First-principles data

[HSE12] tetragonal Ga4PN2Sb (P-4m2, No. 115): volume per atom = 16.9 Å³ per atom
[LDA] TaRuCo (P63/mmc), at 9 GPa: volume per atom = 12.8 Å³ per atom
[r2SCAN+SOC] orthorhombic VW2MoSi8 (Cmmm, No. 65): volume per atom = 13.2 Å³ per atom
[LDA] vacancy-ordered double perovskite Rb2WCl6 (Fm-3m, No. 225): volume per atom = 24.2 Å³ per atom [lab value: volume 27.42 Å³/atom (293 K, diffraction)]
[PBEsol] Cd3Mg5S6Se2 (P3m1): volume per atom = 24.2 Å³ per atom
[SevenNet-0 (machine-learned potential)] NiWO4 (P2/c), +2% biaxial strain in the (001) plane (remark: not the ground state): volume per atom = 11.5 Å³ per atom [lab value: unstrained NiWO4 (P2/c): volume 10.65 Å³/atom (diffraction)]
[HSE06] SrPbFeBiO6 (F-43m) (remark: not the ground state; doubtful): volume per atom = 13.3 Å³ per atom
[HSE03] CdBe3SeTe3 (Amm2): volume per atom = 24.0 Å³ per atom
[r2SCAN] rhombohedral MgSc2Se (R-3m, No. 166): volume per atom = 23.0 Å³ per atom
[MS2] monoclinic Na2LaBiTe2S2 (P2/m, No. 10): volume per atom = 29.2 Å³ per atom
[PBEsol] triclinic LaNiO4 (P-1, No. 2), [001] axis strained uniaxially by +2%: volume per atom = 12.8 Å³ per atom
[r2SCAN] monoclinic RbNaMgO2 (C2/c, No. 15), +3% (001) biaxial strain: volume per atom = 16.5 Å³ per atom